Simulation summary

tantalum vanadium carbide (Ta$_{4}$VC$_{5}$) (space group I4/mmm), uniaxially strained by +2% along [100] by GGA-PBE → electronic DOS in a window of about ±0.2 eV centered on the Fermi energy 0.425 states/eV per atom, energy difference ΔE with respect to the unstrained lattice 6.451 meV atom⁻¹, axial stress under uniaxial loading (tensile positive) 9.574 GPa
lithium gold copper germanide (Li$_{4}$Au$_{3}$Cu$_{3}$Ge$_{2}$) (space group Cm), +2.4% equibiaxial strain in (010) by PET-MAD-S 1.6 (machine-learned potential) → energy difference ΔE with respect to the unstrained lattice 7.550 meV atom⁻¹, average in-plane stress (tensile positive) 3.022 GPa
Mn-Fe-Co-Ga compound MnFeCoGa (space group F$\bar{4}$3m) by PET-OMat-S (machine-learned potential) → ΔH$_{f}$ -0.14 eV/atom
Be$_{4}$La$_{2}$YScO$_{10}$ (space group P1), uniaxially strained by -2% along [001] by TPSS → theoretical band gap E$_{g}$ 4.45 eV
strontium tin hafnium oxide (Sr$_{2}$SnHfO$_{6}$) (space group Fm$\bar{3}$m) by r²SCAN (remark: doubtful: it includes the strain energy of another functional's geometry) → ΔH$_{f}$ -3.13 eV/atom
TiMoN2 (space group P-6), +4.5% biaxial strain in the (0001) plane by GGA-PBEsol → electronic DOS in a window of about ±0.4 eV centered on the Fermi energy 0.208 states/eV per atom, energy difference ΔE with respect to the unstrained lattice 79.15 meV atom⁻¹, average in-plane stress (tensile positive) 25.93 GPa
scandium niobium oxide (ScNbO$_{4}$) (space group P2$_{1}$) by PBEsol+U (remark: doubtful) → m$_{e}$* 2.37 m₀
zinc-blende GaN (space group F-43m) by Stillinger-Weber (force field) (remark: doubtful: it includes the strain energy of another functional's geometry) → relative total energy (P63mc phase taken as zero) -387.8 meV atom⁻¹
tungsten sulfide (WS$_{2}$) (space group P6$_{3}$/mmc), +2.4% equibiaxial strain in (0001) by PBE+D3(BJ) → lowest zone-center optical phonon frequency (negative if imaginary) 27.81 cm-1
Zn$_{2}$SSe (space group R3m), uniaxially strained by +1.5% along [1$\bar{1}$00] by GGA-PBE → volume per atom 21.9 Å³ per atom
Cd$_{2}$Sb$_{2}$Te$_{5}$ (space group P$\bar{3}$m1), uniaxially strained by +0.75% along [11$\bar{2}$0] by PBE+D3(BJ) (remark: doubtful) → unit-cell edge length c 16.58 Å
tetragonal perovskite SrTaNO$_{2}$, +1.2% equibiaxial strain in (001) by GGA-PBEsol → hole effective mass m$_{h}$* harmonically averaged over directions 0.362 m₀, energy difference ΔE with respect to the unstrained lattice 3.870 meV atom⁻¹, average in-plane stress (tensile positive) 4.218 GPa
lanthanum yttrium scandium oxide (LaYSc$_{2}$O$_{6}$) (space group Pm), pressurized to 4.5 GPa by SCAN (remark: doubtful) → m$_{e}$* 1.07 m₀
Co-Pt-Pd-Mn compound CoPtPdMn (space group Pmmm) by GGA-PBE (remark: not the ground state) → electronic DOS in a window of about ±0.2 eV centered on the Fermi energy 1.124 states/eV per atom, mean carrier speed at the Fermi energy 2.957 10⁵ m/s, spin polarisation near the Fermi level -32.97 %, highest spin magnetic moment among all atomic sites 3.570 μB
SiO$_{2}$ (space group I4$_{1}$/amd) by HSE → theoretical minimum vertical band gap 8.547 eV [experiment: SiO2 (P42/mnm): optical gap = 8.75 eV (single crystal, 290 K, optical absorption threshold)]
fluorite-type Al2Cu (space group Fm-3m) by GGA-PBE → lowest zone-center optical phonon frequency (negative if imaginary) 250.3 cm-1